{"compound": "Nb3NiAl2C", "space_group": "Fd-3m", "method": "PBE", "cell volume per atom [Å³ per atom]": 14}
{"compound": "rhombohedral ZnSiN2", "space_group": "R3m", "method": "PET-MAD-S 1.6+D3(BJ) (machine-learned potential)", "elastic constant C44 [GPa]": 83.02}
{"compound": "cubic Ba2TiSiO6", "space_group": "Fm-3m", "method": "rigid-ion Morse (force field)", "remark": "without LO-TO splitting", "highest Γ-point phonon frequency [cm^-1]": 775}
{"compound": "tetragonal Pd5InAs", "space_group": "P4/mmm", "system": "+2% biaxial strain in the (001) plane", "method": "WC", "density of states N(E) averaged over approximately E_F ± 0.2 eV [states/eV per atom]": 0.208}
{"compound": "monoclinic ordered Mg5Al1.5In0.5", "space_group": "Cm", "method": "PBE", "formation enthalpy [eV atom⁻¹]": 0.0}
{"compound": "tetragonal WSi2", "space_group": "I4/mmm", "system": "-3.6% uniaxial strain along [001], other dimensions held", "method": "PET-MAD-S 1.6 (machine-learned potential)", "remark": "without LO-TO splitting", "highest Γ-point phonon frequency [cm^-1]": 501, "experimental value": "WSi2 (I4/mmm): highest zone-centre phonon 450 cm⁻¹ (film, Raman scattering)"}
{"compound": "tetragonal SnSi2C3", "space_group": "I-4m2", "system": "-2.4% biaxial strain in the (001) plane", "method": "SCAN", "elastic strain energy [meV/atom]": 16.90, "average in-plane stress (σ_xx + σ_yy)/2 (tensile > 0) [GPa]": -9.642}
{"compound": "tetragonal Ca3NiReSe7", "space_group": "I4mm", "system": "at 4.5 GPa", "method": "PBE", "density of states N(E) averaged over approximately E_F ± 0.4 eV [states/eV per atom]": 0.538}
{"compound": "orthorhombic Fe2AgCo", "space_group": "Cmmm", "system": "on the lattice of Fe2RhCo", "method": "PBEsol", "mean nearest-neighbour distance [Å]": 2.410, "mean Ag-site bond distance (CN = 14) [Å]": 2.712}
{"compound": "rhombohedral Hf8O13", "space_group": "R-3", "system": "+0.8% biaxial strain in the (10-10) plane", "method": "PBEsol", "remark": "doubtful", "orientationally averaged effective hole mass (harmonic average) [m₀]": 0.722}
{"compound": "hexagonal ordered W0.5Mo0.5SeTe", "space_group": "P-6m2", "system": "+2.25% uniaxial strain along [1-100], other dimensions held", "method": "PBE+rVV10L", "calculated bandgap energy [eV]": 0.6}
{"compound": "TiNb5C3N3", "space_group": "Cm", "system": "-1.6% biaxial strain in the (010) plane", "method": "PET-MAD-S 1.6 (machine-learned potential)", "cell volume per atom [Å³ per atom]": 11}